Computed values

Within GGA-PBEsol, VHfO<sub>4</sub> (P-42<sub>1</sub>m, No. 113) (spins alternating (100) planes) (remark: doubtful) is found to have a density of states within about 0.4 eV of the Fermi energy of 0.528 states/eV per atom.
When unstrained C (Fd-3m) is measured, the volume is 5.67 Å³/atom (293 K, diffraction). Within r2SCAN+D3(BJ)-ATM, cubic diamond (carbon) (-1.5% biaxial strain in the (001) plane) is found to have an atomic volume of 5 Å3/atom.
Hf2MoTiO8 (P-42m) was studied in r²SCAN, where its total magnetic moment per atom equals 0.2 μB/atom.
As measured, Zn2MgO3 (alloy, P63mc) has a band gap of 3.99 eV (film, optical transmission). Within HSE06@PBE, Zn<sub>2</sub>MgO<sub>3</sub> (P6<sub>3</sub>mc, No. 186) (at 3 GPa) is found to have a calculated E<sub>g</sub>^dir of 3.259 eV.